DFT results

When Al2SSe2 (space group Cm) is calculated with DFT-r2SCAN (remark: without LO-TO splitting), the highest Γ-point phonon frequency is 435 cm^-1.

We ran DFT-HSE06 on orthorhombic VK2I3F (space group Immm) and found that its largest on-site spin moment is 2.434 μB.

When tetragonal AlGa4P5 (space group I-4m2) is calculated with TASK (remark: doubtful), the CBM effective mass is 0.32 mₑ.

We ran PET-OMAD-S (machine-learned potential) on MgNbPt2 (space group P4/mmm) and found that its arithmetic mean of the Voigt and Reuss shear moduli is 81.23 GPa, its Hill Young's modulus E_H is 208.9 GPa, its C11 is 262.8 GPa, its C12 is 93.79 GPa, its C13 is 128.3 GPa and its C33 is 235.3 GPa.

When monoclinic RuLa2LiO6 (space group C2/m) is calculated with DFT-r2SCAN (remark: not the ground state), the magnetic moment is 0.3 μ_B/atom.

We ran GFN1-xTB (tight binding) on tetragonal Ga4P3Sb (space group I-42m) and found that its mean atomic volume is 24 Å³ per atom.

When rhombohedral LaBr2I (space group R-3m) is calculated with rVV10, the calculated minimum direct energy gap is 1.954 eV.

We ran DFT (LDA) on trigonal Pt3TeSSe4 (space group P3m1) (biaxially strained by -1% in the (0001) plane) and found that its density of electronic states g(E) within roughly 0.2 eV on either side of the Fermi level is 0.233 states/eV per atom.

When monoclinic CdPbBr2I2 (space group C2/m) (strained +1.12% in shear between [010] and [001]) is calculated with PET-OMat-S+D3(BJ) (machine-learned potential), the energy relative to the unstrained structure is 0.142 meV per atom and the shear stress σ_s is 0.115 GPa.

When BeHg2Se2Te (space group Imm2) is calculated with PET-OMat-S (machine-learned potential) (remark: without LO-TO splitting), the highest Γ-point phonon frequency is 474 cm^-1.

When tetragonal ZnZr2Al2 (space group I4/mmm) is calculated with PET-MAD-S 1.6 (machine-learned potential), the arithmetic mean of the Voigt and Reuss shear moduli is 47.38 GPa, the Hill Young's modulus E_H is 123.2 GPa, the C11 is 146.7 GPa, the C12 is 85.74 GPa, the C13 is 76.88 GPa and the C33 is 153.4 GPa.

When ω-Nb (space group P6/mmm) is calculated with mBEEF, the density of electronic states g(E) within roughly 0.2 eV on either side of the Fermi level is 0.924 states/eV per atom and the ⟨v_F⟩ is 4.582 10⁵ m/s.

We ran DFT-HSE06 on CaZr2TeO8 (space group Cmmm) and found that its lattice parameter along the a axis is 6.743 angstrom, its unit cell dimension b is 6.876 angstrom, its length of lattice vector c is 6.586 angstrom, its calculated density is 5.200 g/cc, its ⟨d_NN⟩ is 1.980 angstrom and its smallest first-neighbour distance of tellurium is 1.907 angstrom.

When Mn2As (space group P4/nmm) (+2% uniaxial strain along [100]) is calculated with DFT-PBEsol, the density of electronic states g(E) within roughly 0.2 eV on either side of the Fermi level is 0.603 states/eV per atom, the spin polarization ratio near the Fermi energy is -27.83 %, the largest on-site spin moment is 2.888 μB, the energy relative to the unstrained structure is 0.916 meV per atom and the applied uniaxial stress (σ > 0 for tension) is 1.169 GPa. When unstrained Mn2As (tetragonal, P4/nmm) is measured, the ordered moment is 3.5 μB (for Mn, 290 K, Mn II site).

We ran PET-OMat-S (machine-learned potential) on cubic Mo4GeSn3 (space group P-43m) and found that its lowest zone-centre optic mode frequency (negative when imaginary) is -52.31 cm^-1.

When orthorhombic PbGeSi4 (space group Imm2) is calculated with DFT-PBEsol, the ΔE_f is 0.2 eV/atom.

We ran DFT (LDA) on rhombohedral Ga2Mg (space group R-3m) and found that its density of electronic states g(E) within roughly 0.2 eV on either side of the Fermi level is 0.456 states/eV per atom and its ⟨v_F⟩ is 9.442 10⁵ m/s.

We ran DFT-PBEsol on monoclinic PbMgS2 (space group C2/m) (remark: without LO-TO splitting) and found that its highest Γ-point phonon frequency is 267 cm^-1.

We ran PET-OMat-S+D3(BJ) (machine-learned potential) on rhombohedral perovskite NbKO3 and found that its mean atomic volume is 13 Å³ per atom. When NbKO3 (P4mm) is measured, the volume is 12.98 Å³/atom (diffraction).

We ran DFT (LDA) on tetragonal Ga2AsBi (space group I-42d) and found that its mean atomic volume is 26 Å³ per atom.

We ran N12-SX on In4GaP4Sb (space group Imm2) (at 4.5 GPa) and found that its calculated minimum direct energy gap is 1.288 eV.

We ran DFT-PBEsol on rhombohedral SnAg2Cl6 (space group R-3) and found that its bulk modulus K is 9 GPa.

When La2Ga2Te3Se (space group Pm) is calculated with DFT-HSE06, the calculated density is 6.506 g/cc, the ⟨d_NN⟩ is 2.819 angstrom, the lattice parameter along the a axis is 6.175 angstrom, the unit cell dimension b is 4.374 angstrom, the length of lattice vector c is 8.307 angstrom and the interaxial angle β in the conventional cell is 90.22 °.

We ran DFT-r2SCAN on K2SnH6 (space group P-3m1) (remark: without LO-TO splitting) and found that its highest Γ-point phonon frequency is 1604 cm^-1.